Q: What does r²SCAN give for Sr3Al2Si2 (Immm)?
A: The average volume per atom is 28.0 Å3/atom.
As measured, it has a volume of 26.64 Å³/atom (diffraction).

Task: estimate the PBEsol result for CaMg<sub>2</sub>As<sub>2</sub> (P-3m1).
Answer: average volume per atom 22.9 Å3/atom
Experimentally, CaMg2As2 (P-3m1) has a volume of 23.26 Å³/atom (diffraction).

Task: estimate the AM05 result for TiTaNb<sub>2</sub> (P4mm).
Answer: average volume per atom 17.3 Å3/atom

Task: estimate the MS2 result for B2 HfRu (Pm-3m).
Answer: average volume per atom 16.6 Å3/atom
Experimentally, it has a volume of 16.90 Å³/atom (diffraction).

Task: estimate the PBE result for fluorite-type strontium dichloride.
Answer: average volume per atom 29.0 Å3/atom
In the lab, it shows a volume of 28.30 Å³/atom (diffraction).

Task: estimate the PBEsol result for Al<sub>4</sub>P<sub>3</sub>N (R3m).
Answer: average volume per atom 17.8 Å3/atom

Q: What does PET-OMat-S (machine-learned potential) give for rock-salt strontium monosulfide (Fm-3m)?
A: The average volume per atom is 27.9 Å3/atom.
Experiment gives SrS (Fm-3m) a volume of 27.14 Å³/atom (diffraction).

Q: What does MACE-MPA-0 (machine-learned potential) give for alpha′-Ag<sub>3</sub>In?
A: The average volume per atom is 19.0 Å3/atom.
Experiment gives it a volume of 17.79 Å³/atom (diffraction).

Task: estimate the PET-OMat-S (machine-learned potential) result for InAlN2 (R3m).
Answer: average volume per atom 13.2 Å3/atom

Q: What does PBE give for Ti<sub>2</sub>CN (P4/mmm) (superlattice, 1/1 stacking)?
A: The average volume per atom is 9.8 Å3/atom.

Q: What does r²SCAN give for TiP-type zirconium monoarsenide?
A: The average volume per atom is 20.5 Å3/atom.
Measurements on it find a volume of 20.16 Å³/atom (diffraction).

Q: What does PBEsol give for cubic BAs (F-43m) (at 9 GPa)?
A: The average volume per atom is 12.9 Å3/atom.
Measurements on BAs (F-43m) at ambient pressure find a volume of 13.63 Å³/atom (diffraction).

Task: estimate the PBE+D3(BJ) result for B1 calcium monosulfide (+2.4% uniaxial deformation along [001]).
Answer: average volume per atom 22.7 Å3/atom
Experiment gives unstrained CaS (Fm-3m) a volume of 23.03 Å³/atom (diffraction).

Task: estimate the PBE result for ordered InP<sub>0.5</sub>Sb<sub>0.5</sub> (R3m).
Answer: average volume per atom 31.1 Å3/atom

Q: What does PBE+D3(BJ) give for Zn2STe (R3m)?
A: The average volume per atom is 23.5 Å3/atom.

Task: estimate the vdW-DF-cx result for Ge3Si (P-4m2) (-1.5% biaxial strain in the (001) plane).
Answer: average volume per atom 22.2 Å3/atom

Q: What does revPBE give for AlB<sub>2</sub>N<sub>3</sub> (I-4m2) (biaxial ε<sub>∥</sub> = -1.6%, (001) plane)?
A: The average volume per atom is 7.3 Å3/atom.

Q: What does LDA give for breithauptite (NiSb) (P63/mmc) (+1.5% uniaxial strain along [0001])?
A: The average volume per atom is 16.4 Å3/atom.
Experiment gives unstrained NiSb (P63/mmc) a volume of 17.22 Å³/atom (diffraction).

Task: estimate the PBEsol result for GaBPSb (P3m1).
Answer: average volume per atom 18.9 Å3/atom

Q: What does LDA give for hcp hafnium metal (P6<sub>3</sub>/mmc)?
A: The average volume per atom is 20.9 Å3/atom.
In the lab, it shows a volume of 22.38 Å³/atom (diffraction).

Task: estimate the rSCAN result for zinc-blende cadmium(II) selenide (F-43m).
Answer: average volume per atom 28.7 Å3/atom
Experiment gives CdSe (P63mc) a volume of 28.05 Å³/atom (diffraction).

Task: estimate the r2SCAN+D3(BJ) result for SrGaSiH (P3m1) (-2% biaxial strain in the (0001) plane).
Answer: average volume per atom 18.0 Å3/atom
In experiments on unstrained SrGaSiH (P3m1), the volume is 19.00 Å³/atom (diffraction).

Task: estimate the PET-OMat-S (machine-learned potential) result for GaAlBAs3 (P3m1) (+2% biaxial strain in the (11-20) plane).
Answer: average volume per atom 21.0 Å3/atom

Task: estimate the PBEsol result for MgAg (R-3m).
Answer: average volume per atom 17.7 Å3/atom
As measured, MgAg (Pm-3m) has a volume of 18.16 Å³/atom (diffraction).

Task: estimate the GFN1-xTB (tight binding) result for gallium monoarsenide (at 3 gigapascals).
Answer: average volume per atom 22.9 Å3/atom
Experiment gives GaAs (F-43m) at ambient pressure a volume of 22.59 Å³/atom (diffraction).

Task: estimate the PBEsol result for KInTe<sub>2</sub> (I4/mcm).
Answer: average volume per atom 33.3 Å3/atom
As measured, it has a volume of 33.53 Å³/atom (diffraction).

Q: What does PET-OMAD-S (machine-learned potential) give for hexagonal zinc telluride (P6<sub>3</sub>mc) (at 6 gigapascals)?
A: The average volume per atom is 25.4 Å3/atom.
Experiment gives ZnTe (P63mc) at ambient pressure a volume of 27.59 Å³/atom (diffraction).

Task: estimate the r²SCAN result for lead(II) titanate (P4mm) (at 8 gigapascals).
Answer: average volume per atom 11.8 Å3/atom
When PbTiO3 (P4mm) at ambient pressure is measured, the volume is 12.68 Å³/atom (298 K, diffraction).

Task: estimate the PBE result for thallium bismuth disulfide (R-3m).
Answer: average volume per atom 27.7 Å3/atom
Experiment gives it a volume of 26.59 Å³/atom (295 K, diffraction).

Task: estimate the r²SCAN result for lanthanum aluminum germanide (I4<sub>1</sub>md) (at 1.5 gigapascals).
Answer: average volume per atom 23.1 Å3/atom
Experimentally, LaAlGe (I41md) at ambient pressure has a volume of 23.23 Å³/atom (diffraction).

Q: What does PET-MAD-S 1.6 (machine-learned potential) give for AlB<sub>2</sub>N<sub>2</sub>P (I-4m2) (biaxial ε<sub>∥</sub> = -2.4%, (001) plane)?
A: The average volume per atom is 9.1 Å3/atom.

Q: What does WC give for Hf<sub>2</sub>ZrTaN<sub>4</sub> (I-4m2)?
A: The average volume per atom is 11.3 Å3/atom.